1. α-cristobalite SiO2, (110)-plane biaxial strain: +3%, cell clamped out of plane: GLLB-SC theoretical E_g 10.01 eV [observed: unstrained SiO2 (amorphous, fused silica): band gap 9.0 eV (298 K)]
2. In3GaN4 (space group Cm), (100) plane strained biaxially by -1.2%: GGA-PBEsol theoretical E_g 0.00 eV
3. TiWO5 (space group Amm2), -4.5% biaxial strain in the (100) plane: GGA-PBE theoretical E_g 0.00 eV
4. VFeP (space group F-43m): PBE0 theoretical E_g 2.12 eV
5. TaNb2N3 (space group Pmn2_1), (001) plane strained biaxially by +1.6%: GGA-PBEsol theoretical E_g 0.00 eV
6. Ga3PAsSb (space group P3m1), constrained to the In3PAsSb lattice: HSE theoretical E_g 0.00 eV
7. W3MoRu2 (space group Amm2), external pressure of 16 GPa: LDA (VWN) theoretical E_g 0.00 eV
8. B1 GdN: PBE+U theoretical E_g 0.00 eV [observed: GdN (Fm-3m): band gap 0.95 eV (film, 95 nm, optical absorption)]
9. NaOH (space group P2_1/m): LDA theoretical E_g 3.19 eV
10. PbBr2 (space group P-3m1): PBE0@PBE theoretical E_g 3.97 eV [observed: PbBr2 (Pnma): optical gap 3.93 eV (8 K, two-photon excitation spectroscopy)]
11. LaNi2As2 (space group I4/mmm): r²SCAN theoretical E_g 0.00 eV
12. Sb2S3, two-dimensional (2D) nanosheet, uniaxially strained by +0.8% along a shortest lattice vector: GGA-PBE theoretical E_g 0.67 eV
13. Mn2Fe2PdNi3 (space group Pmmm), uniaxially strained by +1.5% along [010]: r²SCAN theoretical E_g 0.00 eV
14. SrPbZr2O6 (space group Pmm2), uniaxially strained by -3.6% along [010]: HSE06@PBE (remark: doubtful: the k-points may have missed a band edge, or a crossing of bands) theoretical E_g 5.00 eV
15. CoAl3 (space group P4/mmm), uniaxially strained by -1.2% along [100]: RPBE theoretical E_g 0.00 eV
16. Ir2NiSi6 (space group P-3m1): LAK theoretical E_g 0.00 eV